When Al2VO4 (P-3m1) is calculated with r2SCAN+U, the volume per atom is 9.7 Å³/atom.
When orthorhombic Ruddlesden–Popper La$_4$Ni$_3$O$_{10}$ (Cmce, orthorhombic) is calculated with DFT (r2SCAN), the volume per atom is 12.2 Å³/atom. Experimentally, it has a volume of 12.16 Å³/atom (diffraction).
When monoclinic Ni$_2$NbO$_5$ (Cc, monoclinic) is calculated with r2SCAN+U, the volume per atom is 10.3 Å³/atom.
When orthorhombic SrGeO$_2$ (Pnma, orthorhombic) is calculated with DFT (r2SCAN), the volume per atom is 17.8 Å³/atom.
We ran DFT (r2SCAN) on orthorhombic Ba$_3$Ru$_2$P$_4$ (Pnma, orthorhombic) and found that its volume per atom is 25.7 Å³/atom.
When triclinic Cu$_3$NiO$_5$ (P-1, triclinic) is calculated with r2SCAN+U, the volume per atom is 10.3 Å³/atom.
When rhombohedral La$_2$MgSiO$_6$ (R-3, rhombohedral) is calculated with r2SCANh, the volume per atom is 11.0 Å³/atom.
When Cu4Si3 (Amm2) is calculated with DFT (r2SCAN), the volume per atom is 13.8 Å³/atom.